Calculated properties

Pb2OClI (C2/m, No. 12), S replacing O, 1-in-6 replacement / DFT (r2SCAN) / ΔE_sub: 1.56 eV
MgPt4Ni3Pd intermetallic (Fmm2, No. 42) / EAM (force field) / K0: 191 GPa
strontium tin oxide Sr3Sn2O7 (Cmcm, No. 63), H replacing O (site 1 of 4), 1-in-28 replacement / r2SCAN+rVV10 / net spin magnetic moment per cell: 1 Bohr magnetons / maximum site-projected spin moment: 0.099 Bohr magnetons
wurtzite-stannite Cu2HgGeS4 (Pmn21) / DFT (PBEsol) / volume: 19.4 Å³/atom [expt.: Cu2HgGeS4 (I-42m): volume 19.84 Å³/atom (diffraction)]
Ag2CdGeS4 (Pmn21), Se substituting for S (site 2 of 3), 1 in 16 / hybrid DFT (HSE06) / calculated width of the largest electronic gap close to EF: 1.640 eV / calculated gap between the highest occupied and lowest unoccupied levels: 1.640 eV [expt.: undoped Ag2CdGeS4 (Pna21): band gap 2.32 eV (UV/vis/NIR diffuse reflectance)]
manganese rhodium cobalt germanide MnRhCoGe (F-43m, No. 216), Zn replacing Rh, 1-in-8 replacement / PBEsol+DMFT / largest screened d-shell local moment in the paramagnetic phase: 3.626 Bohr magnetons / instantaneous d-shell moment (maximum over sites): 3.769 Bohr magnetons
GeO2 (Pna2_1, No. 33) / DFT (r2SCAN) / volume: 15.4 Å³/atom [expt.: GeO2 (P42/mnm): volume 9.26 Å³/atom (diffraction)]
Ag4Al3 intermetallic (R-3m, No. 166), (11-20) surface plane, 4.3 Å thick layer / SCAN+rVV10 / electronic DOS in a window of about ±0.2 eV centered on the Fermi energy: 0.395 states/eV per atom
sodium silver cadmium selenide NaAgCdSe2 (P3m1, No. 156) / vdW-DF-cx (remark: doubtful: it includes the strain energy of another functional's geometry) / ΔEf: -0.61 eV atom⁻¹
SnAg2S2Te (Cmc2_1, No. 36), (100) surface plane, 6.1 Å thick layer / HISS / ionisation energy: 6.47 eV
Al2NP (Pmc21), (110) surface, 9.0 Å film / DFT-LDA / electron affinity χ: 3.79 eV
double perovskite NiMnIn2O6 / hybrid DFT (HSE06) / a-axis length: 5.122 Å / b lattice parameter: 5.326 Å / lattice parameter c: 9.135 Å / mass density: 7.059 g cm⁻³ / mean nearest-neighbour (NN) spacing: 1.955 Å / β angle of the conventional unit cell: 124.0 ° [expt.: a = 5.135 Å (powder, diffraction, on the paper's own axes)]